Computed values

[DFT (r2SCAN)] Ca4Cu3Zn2P5 in P63/mmc: volume per atom = 18.6 Å³ per atom [lab value: volume = 18.72 Å³/atom (diffraction)]
[DFT (PBE)] Sn(TeO3)2 in P21/c: density ρ = 4.56 g/cm^3, E_compound − E_competing phases = 3 meV/atom, cohesion energy = 4.17 eV atom⁻¹